First-principles data

formula & symmetry & system & experimental value & method & remark & result \\
\hline
LiNbIrAl & P-42m & -1.6% biaxial strain in the (100) plane & - & HSE06 & - & mean density of states in a window of roughly ±0.4 eV centred on EF 0.105 states/eV per atom; strain energy per atom 6.542 meV per atom; average in-plane normal stress (+ tensile, − compressive) -4.534 GPa \\
In2SbAsS6Se2 & P1 & - & - & HSE06 & - & calculated band gap 2.82 eV \\
Ti2In & No. 63 & - & - & PBEsol & - & formation energy per atom -0.18 eV per atom \\
D022 VAl3 & - & - & - & HSEsol & - & mean density of states in a window of roughly ±0.2 eV centred on EF 0.090 states/eV per atom \\
CsRbIrCl4Br2 & No. 119 & +2.4% biaxial strain parallel to (001) & - & AM05 & - & net magnetic moment μ 0.11 μB/atom \\
TiCu2Al & No. 194 & -1.5% biaxial strain parallel to (0001) & - & r²SCAN & - & lattice strain Δd/d0 of the (0001) planes 0.901 % \\
Lu2BiO2 & No. 139 & at p = 2.5 GPa & - & PBEsol & - & cell volume per atom 18.1 Å³/atom \\
HfIrSi & No. 189 & - & - & PBEsol & - & cell volume per atom 15.4 Å³/atom \\
Ru2Ta2C3 & No. 12 & - & - & r²SCAN & - & mean density of states in a window of roughly ±0.2 eV centred on EF 0.340 states/eV per atom; VRH shear modulus G 122.1 GPa; polycrystalline Young's modulus (Hill) 315.2 GPa; Poisson's ratio (Voigt–Reuss–Hill average) 0.290; longitudinal sound velocity vl (polycrystalline) 5.856 km/s; S-wave velocity of the polycrystalline material 3.182 km/s \\
AlSBr & No. 156 & - & - & MS0 & doubtful: it includes the strain energy of another functional's geometry & relative energy vs. the P21/m polymorph 22.61 meV per atom \\
Mn4Fe3Al & Immm & - & - & MACE-MPA-0 (machine-learned potential) & - & bulk modulus 142 GPa \\
beta-quartz GeO2 & - & - & GeO2 (rutile, P42/mnm): band gap = 4.68 eV (10 K, optical absorption) & HSE12s & - & calculated min. direct gap 5.824 eV \\
C16H22N2O4S & P1 & at 4 GPa & C16H22N2O4S (P1): a = 5.207, b = 5.876, c = 15.339 Å (single crystal, 173 K, single-crystal X-ray diffraction, on the paper's own axes) & rVV10 & - & lattice constant a 4.876 Å; lattice parameter b 5.352 Å; unit cell dimension c 14.93 Å; ρ_calc 1.606 g/cm^3; mean nearest-neighbour distance 1.152 Å; d_min(H–first shell) 1.026 Å \\
ZrW2 & No. 194 & - & ZrW2 (Fd-3m): volume = 18.40 Å³/atom (diffraction) & r²SCAN & - & cell volume per atom 18.5 Å³/atom \\
M'-LuTaO4 & No. 13 & - & - & HSE06 & doubtful: the result may have an error that comes from the set-up or the analysis & median of the energy distribution of optical transitions 10.63 eV \\
TiW2TaC4 & C2/m & - & - & MACE-MPA-0 (machine-learned potential) & - & formation energy per atom -0.35 eV per atom \\